## monoclinic Pt3Si
r²SCAN results
a-axis length: 7.688 angstrom
lattice parameter b: 7.857 angstrom
unit-cell parameter c: 5.387 angstrom
measured: a = 7.724, b = 7.767, c = 5.39 Å (on the paper's own axes)

## SrAg3Ga [I4mm, no. 107], (100) surface plane, 7.0 Å thick film
HISS results
density of states within about 0.2 eV of the Fermi energy: 0.445 states/eV per atom

## MgSc5Pt4 [P4/mmm], neutral Sc vacancy (site 2 of 3), 40-atom cell
r²SCAN results
maximum atomic displacement in the host lattice: 2.670 angstrom

## BaMnP2S8 [P-3, no. 147]
GGA-PBEsol results
Debye temperature ΘD from the average sound velocity: 347.2 K

## Ba3MgY3Se8 [R-3m], neutral Ba vacancy, 30-atom cell
HSE results
density of states within about 0.4 eV of the Fermi energy: 0.000 states/eV per atom

## Sc2W2C3 [C2/m, no. 12], (001) surface plane, 10.3 Å thick film
vdW-DF3-opt1 results
work function φ: 4.52 eV

## CrIr [P-6m2, no. 187], (11-20) surface plane, 6.6 Å thick film
GGA-PBEsol results
work function φ: 4.70 eV

## ZrNb4VN6 [R3, no. 146]
GGA-PBEsol results
density of states within about 0.4 eV of the Fermi energy: 0.330 states/eV per atom

## AcSCl [F-43m, no. 216], (110) surface plane, 22.1 Å thick film
r2SCAN+rVV10 results
EA: 1.68 eV

## LiRuO3 [P2_1/m, no. 11], (001) surface plane, 14.2 Å thick film
r2SCAN+rVV10 results
work function φ: 6.03 eV

## MgHfAs2 [R-3m, no. 166]
r²SCAN results
a-axis length: 3.847 angstrom
unit-cell parameter c: 19.22 angstrom
theoretical density: 7.132 g/cc
average nearest-neighbour interatomic distance: 2.727 angstrom
minimum atomic pair distance r_min: 2.717 angstrom

## IrO2 [Pa-3]
LDA results
density of states within about 0.4 eV of the Fermi energy: 0.617 states/eV per atom

## Ti2V2CN3 [R-3m, no. 166]
MACE-MPA-0 (machine-learned potential) results
c44: 178.3 GPa
Poisson's ratio (Voigt–Reuss–Hill average): 0.264
longitudinal wave speed cL in a polycrystal: 9.110 km s⁻¹
polycrystalline transverse sound velocity: 5.161 km s⁻¹
Debye temperature ΘD from the average sound velocity: 814.0 K

## Ca3MgIn12 [P4/mmm], neutral In vacancy (site 5 of 5), 32-atom cell
HSE results
density of states within about 0.4 eV of the Fermi energy: 0.449 states/eV per atom

## BaLaTi2O5 [P4/mmm, no. 123], neutral Ti_La, periodic cell with 36 atoms
r²SCAN results
average outward displacement of the defect's nearest neighbors: -0.006 angstrom
maximum atomic displacement in the host lattice: 0.110 angstrom

## tetragonal YSi2, Pb_Y, on 1 of 10 sublattice sites
WC results
remark: doubtful: it includes the strain energy of another functional's geometry
substitution energy: 3.74 eV

## SnSSe, nanosheet
r²SCAN results
EA: 5.30 eV

## Cu2CdSiS2Te2 [C2], Sb substituting for Te, 1 in 8
PET-OMAD-S+D3(BJ) (machine-learned potential) results
substitution energy: 0.81 eV

## Ga7Te10 [R32, no. 155], Cu_Ga (site 2 of 3), on 1 of 14 sublattice sites
SevenNet-0 (machine-learned potential) results
substitution energy: 0.74 eV

## ZrGa2Al3, (001) film, about 12 Å thick (on the ordered crystal's own axes), with In for the outermost Al
HISS results
density of states within about 0.2 eV of the Fermi energy: 0.245 states/eV per atom

## Y3Si2 [P4/mbm, no. 127]
GGA-PBEsol results
heat of formation: -0.78 eV/atom

## BaAlAsPO8 [P3m1, no. 156]
GGA-PBEsol results
heat of formation: -2.23 eV/atom

## Ta2WMoN4 [P2/m, no. 10], Bi_Ta (site 2 of 2), on 1 of 8 sublattice sites
r²SCAN results
a-axis length: 5.001 angstrom
lattice parameter b: 2.949 angstrom
unit-cell parameter c: 5.826 angstrom
average distance from the dopant site to its 6 nearest neighbors: 2.419 angstrom
volumetric strain based on volume per atom: 3.564 %

## Cs4Pd2Te3Se [Pm]
GGA-PBEsol results
me*: 0.75 m₀

## Ba2HgS3 [Pnma, no. 62], neutral V_S (site 3 of 3), relative to the pure elements, supercell of 48 atoms
vdW-DF-C09 results
remark: doubtful: it includes the strain energy of another functional's geometry
ΔEf: 2.58 eV

## Mo4Rh5Zn [P4/mmm, no. 123], (110) surface plane, 5.8 Å thick film
r²SCAN results
work function φ: 4.58 eV

## CoPtNi6 [P-6m2, no. 187], neutral H_i, periodic cell with 24 atoms
HSE results
remark: doubtful: the cells may be in different spin or electronic states, so their differences needn't come from the stated change
density of states within about 0.4 eV of the Fermi energy: 0.233 states/eV per atom
spin polarization around the Fermi energy: -17.97 %
total magnetization of the cell: 24.04 μB
maximum spin magnetic moment on a single atom: 2.262 μB

## YRuP [P-62m, no. 189], Au_Ru, on 1 of 9 sublattice sites
r²SCAN results
density of states within about 0.4 eV of the Fermi energy: 0.353 states/eV per atom

## Na2PSe3 [Cmce]
SevenNet-0 (machine-learned potential) results
heat of formation: -0.73 eV/atom

## Ti4IrRh [P4/mmm, no. 123], (101) surface plane, 11.6 Å thick film
SG4 results
work function φ: 3.22 eV

## SrAg2Al2 [I4/mmm, no. 139], (100) surface plane, 6.5 Å thick film
rev-vdW-DF2 results
density of states within about 0.2 eV of the Fermi energy: 0.485 states/eV per atom

## Gd5Se2O10Br3 [C2/m, no. 12]
GGA-PBEsol results
maximum spin magnetic moment on a single atom: 6.866 μB